## CoCuTe4 (P21/c), -1.5% biaxial strain in the (001) plane
PW91 results
atomic volume: 22 A^3/atom

## Be3Zn3S4Se2 (Cm), +1% uniaxial strain along [001], other dimensions held
PBEsol results
directionally averaged hole effective mass (harmonic mean): 0.401 m_0

## Hf3SnS8 (P-4m2)
SevenNet-l3i5 (machine-learned potential) results
atomic volume: 21 A^3/atom

## HgMg3S2Se2 (Cmm2)
AM05 results
lowest Γ-point phonon frequency excluding acoustic modes (imaginary reported as negative): 39.66 1/cm

## Mg3CuO4 (P2/m)
SevenNet-0 (machine-learned potential) results
remark: without LO-TO splitting
highest optical phonon frequency at Γ: 557 1/cm

## Hg6S3SeTe2 (P3m1)
Stillinger-Weber (force field) results
remark: without LO-TO splitting
highest optical phonon frequency at Γ: 335 1/cm

## CuHf (Pm-3m)
PBEsol results
B_0: 138 GPa

## β-tridymite SiO2 (P63/mmc)
PBE+D4 results
remark: doubtful
directionally averaged hole effective mass (harmonic mean): 1.504 m_0

## MgCdSn2O6 (R3), +1.5% biaxial strain in the (11-20) plane, other dimensions held
PBEsol results
calculated band gap E_g: 1.3 eV

## GaAl3Sb2As2 (Pm), +1% uniaxial strain along [010]
r2SCAN results
atomic volume: 26 A^3/atom

## Ni4Cu5Sn3 (P3m1)
PET-OMat-S (machine-learned potential) results
remark: without LO-TO splitting
highest optical phonon frequency at Γ: 211 1/cm

## cubic Ag2O (Pn-3m)
PET-OMAD-S+D3(BJ) (machine-learned potential) results
atomic volume: 17 A^3/atom
experimental value: volume 17.98 Å³/atom (diffraction)

## Nb3Pt2Al7 (Fmmm)
PBEsol results
DOS within ~0.4 eV of E_F: 0.702 states/eV per atom

## In2Ga2N3F3 (R3)
r2SCAN results
calculated band gap E_g: 1.2 eV

## GeP, free-standing 2D crystal, -2.4% biaxial strain in its plane
PBEsol results
conduction band minimum below the vacuum level: 3.9 eV

## ordered Sn0.0625Ge0.0625Si0.875 (P-42m), +3% uniaxial strain along [001]
PBEsol results
atomic volume: 21 A^3/atom

## 1T-PtSe2 (P-3m1)
PBE+D3(BJ) results
DOS within ~0.2 eV of E_F: 0.242 states/eV per atom
avg. Fermi velocity v_F: 4.664 10⁵ m/s
bare in-plane plasma frequency ω_p,ab: 3.090 eV
Drude plasma energy ħω_p along the c axis: 2.626 eV
ρ × λ (directional average): 28.08 10⁻¹⁶ Ω m²
in-plane ρ_0 × λ (⊥ c): 26.62 10⁻¹⁶ Ω m²
experimental value: plasma energy 1.09 eV (in the basal plane, at 10 K, from infrared reflectivity, on a single crystal)

## Rb2PbCuBr6 (Fm-3m)
PET-OMat-S (machine-learned potential) results
speed of sound (longitudinal, polycrystalline): 2.778 km s⁻¹
polycrystalline transverse sound velocity: 1.295 km s⁻¹
elastic Debye temperature θ_D: 134.1 K

## Ba (Fm-3m)
PBEsol results
ρ: 3.872 g/cm3
mean nearest-neighbour distance: 4.367 Å
unit-cell parameter a: 6.176 Å
⟨d⟩ from the Ba site to its 12 NNs: 4.367 Å
experimental value: Ba (bcc, Im-3m): density 3.59 g/cm³ (293 K, X-ray diffraction)

## rutile-type CaBr2 (P42/mnm)
rSCAN results
calculated band gap E_g: 4.9 eV

## Co3PdPt2 (P3m1)
MACE-MPA-0 (machine-learned potential) results
lowest Γ-point phonon frequency excluding acoustic modes (imaginary reported as negative): 42.41 1/cm

## ScCrH2 (Pmmm), +1% uniaxial strain along [001]
r2SCAN results
net magnetic moment μ: 0.6 Bohr magnetons per atom

## Fe3CoNi3 (Cm)
LDA results
net magnetic moment μ: 1.5 Bohr magnetons per atom

## ZrSnO4 (Cmmm), on the lattice of GeSnO4
SevenNet-l3i5 (machine-learned potential) results
lowest Γ-point phonon frequency excluding acoustic modes (imaginary reported as negative): -156.8 1/cm

## LaScGa2O6 (P4/mmm)
RPBE results
electron effective mass m*: 0.97 m_0

## H2FeO2, free-standing 2D crystal, +0.5% biaxial strain in its plane
r2SCAN results
lowest Γ-point phonon frequency excluding acoustic modes (imaginary reported as negative): 247.5 1/cm

## Pd2AgLi (Fm-3m), on the lattice of Pd2AgCu
PET-OMat-S (machine-learned potential) results
remark: without LO-TO splitting
highest optical phonon frequency at Γ: 323 1/cm

## SnGe7 (Cm), +1% biaxial strain in the (001) plane
GFN1-xTB (tight binding) results
energy difference ΔE with respect to the unstrained lattice: 1.729 meV/atom
mean in-plane stress (negative in compression): 1.064 GPa

## ordered TlBr0.5I0.5 (P4/mmm)
PET-OMAD-S (machine-learned potential) results
B_0: 19 GPa

## Ca3Hf3Cd2C2 (P-4m2), +3% biaxial strain in the (001) plane
LAK results
remark: doubtful: the average over energy may be far from the value at the Fermi level itself, and can even change the other way
DOS within ~0.2 eV of E_F: 0.672 states/eV per atom

## half-Heusler ErNiSb, -2.25% biaxial strain in the (001) plane
PBEsol results
atomic volume: 20 A^3/atom
experimental value: unstrained ErNiSb (F-43m): volume 20.55 Å³/atom (diffraction)

## KNa2PS4 (I-42m)
PBE results
elastic Debye temperature θ_D: 247.2 K